DFT results

[PBE+D3(BJ)] WMoN₂Br₂ [P6̄m2], at 5 GPa: lattice constant a = 3.001 Å, lattice constant c = 10.68 Å, density = 9.326 g/cm³, mean distance to the nearest neighbour = 2.341 Å
[r2SCAN] HfTa4W2C7 [R3m], -1.5% biaxial strain in the (0001) plane: lattice constant a = 3.106 Å, lattice constant c = 54.70 Å, density = 14.76 g/cm³, mean distance to the nearest neighbour = 2.205 Å, shortest distance from Hf to its first shell of neighbours = 2.264 Å, longest distance from Hf to its first shell of neighbours = 2.264 Å
[PBE] alpha-CdSO₄: lattice constant a = 6.588 Å, lattice constant b = 4.857 Å, lattice constant c = 4.888 Å, density = 4.426 g/cm³, mean distance to the nearest neighbour = 1.622 Å, shortest distance from S to its first shell of neighbours = 1.479 Å; vs experiment: a = 6.558, b = 4.698, c = 4.719 Å (diffraction, on the paper's own axes), density 4.691 g/cm³ (293 K)
[PBE] Cs₂CaSnBr₆ [P4/mmm]: lattice constant a = 5.846 Å, lattice constant c = 11.69 Å, density = 3.758 g/cm³, mean distance to the nearest neighbour = 3.144 Å, shortest distance from Sn to its first shell of neighbours = 2.923 Å, longest distance from Sn to its first shell of neighbours = 2.974 Å